Compound, Space group, System, Functional, Result, measured
AgAuS2, "P42/mmc, No. 131", -, hybrid DFT (HSE06), ΔH_f -0.02 eV/atom, -
AgIrF7, C2, -, DFT (r2SCAN), mean atomic volume 16.5 Å³ per atom, AgIrF7 (Pnma): volume 15.35 Å³/atom (diffraction)
GaAl2P3, "P-4m2, No. 115", -, r2SCANh, magnetic moment per atom 0.00 μ_B/atom, -
Sn3Ir2Te3, "R-3, No. 148", -, r2SCAN+rVV10, mean atomic volume 25.8 Å³ per atom, -
Li2HgCr2O8, C2/m, -, DFT (r2SCAN), theoretical band gap 2.06 eV, -
CsAg2AuTe2, "P1, No. 1", start: r²SCAN, GW (G0W0@r2SCAN), theoretical band gap 1.65 eV, -
Li7BiS2, I41md, -, DFT-PBE, mean atomic volume 17.1 Å³ per atom, -
Rb4Cu4Br8Cl3, "Cmmm, No. 65", -, r2SCAN+rVV10, magnetic moment per atom 0.02 μ_B/atom, -